K2CaI4 (I4/mmm); HSE; formation energy -1.7 eV/atom
Sr6Al2O (Fm-3m); HSE; cell volume per atom 33 Å³ per atom
Ru2TaVO8 (Imm2); GGA-PBEsol; cell volume per atom 10 Å³ per atom
TaCo4Si5 (P4/mmm), on the lattice of TaCo4Al5; HSE; magnetization M 0.4 μB per atom
TiVNi2Si4 (I4/mmm); r²SCAN; cell volume per atom 12 Å³ per atom
Ba2CoCuN (P4/mmm); PBEsol+DMFT; highest long-lived on-site d-electron moment in the paramagnetic (PM) phase 0.901 Bohr magnetons; maximum equal-time d-shell moment 1.715 Bohr magnetons; quasiparticle mass enhancement 2.255
CrRhNi2 (I-4m2); r²SCAN; magnetization M 0.0 μB per atom
Hf3ZrS2Se6 (P3m1); MACE-MPA-0+D3(BJ) (machine-learned potential) (remark: without LO-TO splitting); highest-frequency Γ mode without LO–TO splitting 305 cm-1
Ag7AuAl2Sb (Cm); r²SCAN; density of states within about 0.4 eV of the Fermi energy 0.278 states/eV per atom
AlB4N5 (I-4), +1.5% strain applied along the [001] axis; GGA-PBEsol; cell volume per atom 7 Å³ per atom
rocksalt zirconium(III) nitride; GGA-PBEsol; cell volume per atom 12 Å³ per atom; vs experiment: volume = 11.99 Å³/atom (diffraction)
ScIn3AlN5 (Imm2), +3% biaxial strain in (001), no Poisson relaxation; GAM; computed direct gap E_g,dir 0.467 eV
C26H10N4O4 (P-1); HSE06+D3(BJ); computed direct gap E_g,dir 0.773 eV
Ba4IrS6 (R-3c); LDA; density of states within about 0.4 eV of the Fermi energy 0.588 states/eV per atom
LaSc2Si4 (Immm), biaxially strained by -0.5% in the (001) plane; vdW-DF-C09; density of states within about 0.2 eV of the Fermi energy 0.440 states/eV per atom
KCl2 (Fm-3m); rev-vdW-DF2; cell volume per atom 31 Å³ per atom
PbBeSTe (I-4m2); HSE; formation energy -0.1 eV/atom
NaLiMgZrSe4 (P2/m); GGA-PBEsol; computed energy gap 0.5 eV
Pd4Ni4Si3Ge (I4mm); r²SCAN; elastic stiffness constant C33 343.9 GPa; elastic stiffness constant C44 77.39 GPa; ν_VRH 0.333; polycrystalline P-wave velocity 5.738 km/s; transverse acoustic velocity v_T in polycrystalline form 2.873 km/s; Debye temperature from elastic constants 410.1 K
C14H14N4O4 (P-1); HSE06+D3(BJ); computed energy gap 3.2 eV
TaWIrPt5 (Amm2); r2SCAN+rVV10; cell volume per atom 15 Å³ per atom
CsCdGaP2 (C2/m); WC; m_e* 0.15 m_e
ErNiAs (F-43m); HSEsol; maximum spin magnetic moment on a single atom 3.004 Bohr magnetons
Au2SiSe3 (Cc); GGA-PBEsol; incompressibility 30 GPa